{"compound": "tetragonal Pd₂Au₂Bi", "space_group": "P4/mbm", "method": "HSE06", "electronic density of states near the Fermi level (within about 0.4 eV) [states/eV per atom]": 0.348}
{"compound": "trigonal Ag₂Zn₇", "space_group": "P3̄1m", "system": "Ni_Ag, sublattice concentration 1/6", "method": "PBEsol", "electronic density of states near the Fermi level (within about 0.4 eV) [states/eV per atom]": 0.285}
{"compound": "orthorhombic Ta₆W₅Al(001) surface", "space_group": "Immm", "system": "20.5 Å thick layer", "method": "r2SCAN", "vacuum work function [eV]": 4.98}
{"compound": "orthorhombic CdHg₃S₂Te₂", "space_group": "Amm2", "system": "S_Te⁰ (next to 4 Hg), 32-atom cell, μi = μi(pure element)", "method": "PET-MAD-S 1.6+D3(BJ) (machine-learned potential)", "ΔEf [eV]": -0.17}
{"compound": "Ge14Sb2Se19", "space_group": "P1", "system": "close pair", "method": "BEEF-vdW", "electronic density of states near the Fermi level (within about 0.4 eV) [states/eV per atom]": 0.366}
{"compound": "hexagonal Fe₂Co(112̄0) surface", "space_group": "P6̄m2", "system": "3.6 Å thick layer", "method": "PBEsol", "remark": "doubtful: the cells may differ in a second way, such as a distortion that only some of them made, so their differences needn't come from the stated change", "vacuum work function [eV]": 4.11}
{"compound": "orthorhombic Ti₂NbTaCo₄Si₄", "space_group": "Pmm2", "method": "r2SCAN", "remark": "doubtful: it includes the strain energy of another functional's geometry", "Ti₃TaCo₄Si₄–Nb₃TaCo₄Si₄ mixing energy (Pmm2 endmembers as reference) [meV per atom]": -3.990}
{"compound": "tetragonal HfPd₄Zn₅(110) surface", "space_group": "P4/mmm", "system": "8.7 Å thick layer", "method": "r2SCAN", "mean nearest-neighbour distance [Å]": 2.603, "slab thickness between the outermost nuclei [Å]": 6.721, "minimum interatomic distance [Å]": 2.534}
{"compound": "tetragonal LaRhSiN(100) surface", "space_group": "P4/nmm", "system": "7.9 Å thick layer", "method": "r2SCAN+SOC", "vacuum work function [eV]": 3.18}
{"compound": "WC-type niobium mononitride", "space_group": "P6̄m2", "method": "rev-vdW-DF2", "electronic density of states near the Fermi level (within about 0.4 eV) [states/eV per atom]": 0.159}
{"compound": "hexagonal V₂W", "space_group": "P6₃/mmc", "system": "Va_V⁰ (site 2 of 2), 36-atom supercell", "method": "HISS", "electronic density of states near the Fermi level (within about 0.4 eV) [states/eV per atom]": 0.432}
{"compound": "tetragonal Ti₄CoCu₃(100) surface", "space_group": "I4mm", "system": "8.6 Å thick layer", "method": "r2SCAN", "mean nearest-neighbour distance [Å]": 2.437, "slab thickness between the outermost nuclei [Å]": 6.507, "minimum interatomic distance [Å]": 2.190}
{"compound": "orthorhombic HgSe (mercuric selenide)", "space_group": "Pnma", "system": "free-standing 2D crystal, 3 layers thick", "method": "HSE06+D3", "E_vac − E_CBM [eV]": 4.40}
{"compound": "rhombohedral In₄Ga₂AlP₇", "space_group": "R3m", "system": "V_In⁰ (site 4 of 4), 42-atom supercell", "method": "r2SCAN", "remark": "doubtful: the moment doesn't fit the electron count, so bands are partly filled on this k-mesh", "net spin magnetisation per cell [Bohr magnetons]": 1.694, "largest local spin magnetic moment μ_spin [Bohr magnetons]": 0.467}
{"compound": "NbS₂ (niobium disulphide)", "system": "vanadium substitutional on Nb in a sheet, sublattice concentration 1/12", "method": "PBEsol", "lattice parameter along the a axis [Å]": 3.313, "geometric thickness (center to center of the outermost atoms) [Å]": 3.091, "⟨dNN⟩ (dopant site, 6-fold coordination) [Å]": 2.376, "relative change in area per atom [%]": -0.674}
{"compound": "tetragonal Ru₂Rh₃CoAl₆", "space_group": "I4/mmm", "system": "Ru_Rh⁰ (site 2 of 2), 24-atom cell, μi = μi(pure element)", "method": "PBEsol", "ΔEf [eV]": 0.86}
{"compound": "tetragonal Al₂CO (aluminium monoxycarbide)", "space_group": "I4̄2d", "method": "LAK", "direction-averaged hole mass mh (harmonic mean) [m₀]": 1.364}
{"compound": "Mg2La3In", "space_group": "P4/mmm", "system": "(110) surface, 5.5 Å film", "method": "HSE06", "vacuum work function [eV]": 3.32}
{"compound": "tetragonal Ru₄AuAl₅(101) surface", "space_group": "P4/mmm", "system": "8.9 Å thick layer", "method": "PBEsol", "computed band gap [eV]": 0.00}
{"compound": "tetragonal Co₂CuAl₃(101) surface", "space_group": "P4/mmm", "system": "10.8 Å thick layer", "method": "r2SCAN", "remark": "doubtful: the cells may be in different spin or electronic states, so their differences needn't come from the stated change", "E_surf [J m⁻²]": 2.58}
{"compound": "lautite (CuAsS)", "space_group": "Pnma", "method": "HSE06", "electronic density of states near the Fermi level (within about 0.4 eV) [states/eV per atom]": 0.015}
{"compound": "orthorhombic W₂Mo₂CrC₅", "space_group": "Amm2", "system": "O_C (site 4 of 5), sublattice concentration 1/25", "method": "PBEsol", "substitution energy E_sub [eV]": -2.04}
{"compound": "monoclinic Y₃Ag₂Al₇", "space_group": "C2/m", "system": "Zn_Al (6-fold site), sublattice concentration 1/21", "method": "r2SCAN+rVV10", "electronic density of states near the Fermi level (within about 0.4 eV) [states/eV per atom]": 0.363}
{"compound": "Si3C", "space_group": "P-6m2", "system": "(11-20) surface, 8.5 Å film", "method": "PBEsol", "E_surf [J m⁻²]": 0.34}
{"compound": "monoclinic TaMo₇N₈", "space_group": "Cm", "system": "V_Mo⁰ (site 1 of 5), 32-atom cell, μi = μi(pure element)", "method": "PBEsol", "ΔEf [eV]": 1.34}
{"compound": "tetragonal RhPt₂Al₃", "space_group": "P4/mmm", "method": "r2SCAN+SOC", "ΔHf [eV per atom]": -1.01}
{"compound": "monoclinic CaNb₂O₆ (calcium metaniobate)", "space_group": "C2/m", "method": "r2SCAN+D3(BJ)-ATM", "average volume per atom [Å³/atom]": 13.7, "experiment": "CaNb2O6 (Pbcn): volume = 12.41 Å³/atom (diffraction)"}
{"compound": "corundum-type indium sulphide(112̄0) surface", "system": "6.6 Å thick layer", "method": "PBEsol", "computed direct band gap [eV]": 0.839, "experiment": "bulk In2S3 (β, I41/amd): smallest direct gap = 2.03 eV (300 K, optical)"}
{"compound": "tetragonal TiMoN", "space_group": "I4₁md", "method": "r2SCAN", "average volume per atom [Å³/atom]": 12.0}
{"compound": "PtAl₂ (platinum dialuminide)", "system": "thin film exposing the (311) face, thickness of about 7 Å, with substitution of the outermost Al by In", "method": "WC", "electronic density of states near the Fermi level (within about 0.2 eV) [states/eV per atom]": 0.522}
{"compound": "rhombohedral ordered ZnSe₀.₆Te₀.₄", "space_group": "R3m", "method": "PBEsol", "lowest zone-center optical phonon frequency (negative if imaginary) [cm⁻¹]": 32.63}
{"compound": "wurtzite MgTe", "space_group": "P63mc", "system": "Co substituting for Mg, 1 in 24", "method": "r2SCAN", "net spin magnetisation per cell [Bohr magnetons]": 3, "largest local spin magnetic moment μ_spin [Bohr magnetons]": 2.458}